* Au2BrI in Amm2, on the lattice of Au2ClI: PBE+D3(BJ) (remark: without LO-TO splitting) top optical phonon 201 cm-1
* Cu3HgC in Pm-3m: MACE-MPA-0 (machine-learned potential) bulk modulus 118 GPa
* RuV2WO10 in Pmn21, +3% biaxial strain in the (001) plane: r2SCAN (remark: doubtful) energy relative to the unstrained cell 11.68 meV/atom
* TaNb2HfC3 in R3m, on the lattice of TaNb2VC3: r²SCAN+SOC theoretical band gap 0.0 eV
* rock-salt GaP in Fm-3m: r2SCAN volume 17 Å³/atom; vs measured: GaP (F-43m): volume 20.24 Å³/atom (diffraction)
* MgHfO3 in R3m: PBE hole mass (harmonic mean over directions) 1.732 m_e, elastic constant C11 212.5 GPa, elastic constant C12 107.8 GPa, elastic constant C13 64.18 GPa, elastic constant C33 179.5 GPa
* W3MoSe8 in P-6m2, +2% uniaxial strain along [11-20]: r²SCAN+rVV10 theoretical band gap 1.0 eV
* Ga2CS in R3m, -2% uniaxial strain along [0001]: PBE (remark: doubtful) mean electronic relative permittivity 8.328, long-wavelength refractive index (mean over directions) 2.886